Computed values

At the PET-OMAD-S (machine-learned potential) level, GeLa3S2 [#12] (C2/m site ordering) shows a mean atomic volume of 26.5 Å3/atom. According to MACE-MPA-0 (machine-learned potential), Lu2AlNbO7 [Cm] has a mean atomic volume of 14.4 Å3/atom. At the PBEsol level, NbPt14Ti [#2] shows a mean atomic volume of 15.1 Å3/atom. According to r2SCAN, CrN [#139] (-1% uniaxial strain parallel to [100]) has a mean atomic volume of 8.9 Å3/atom. When unstrained CrN (Fm-3m) is measured, the volume is 8.92 Å³/atom (diffraction). At the PET-OMAD-S (machine-learned potential) level, AsIn3Te4Zn [#1] shows a mean atomic volume of 31.7 Å3/atom. At the PBEsol level, CLaMn2Si2 [#123] (without spin polarization) shows a mean atomic volume of 13.6 Å3/atom. According to PBEsol, CoV15 [#65] has a mean atomic volume of 12.7 Å3/atom. According to HSE06, Hf2NiSbTi4 [#6] (-0.8% equibiaxial strain in (100)) has a mean atomic volume of 17.4 Å3/atom.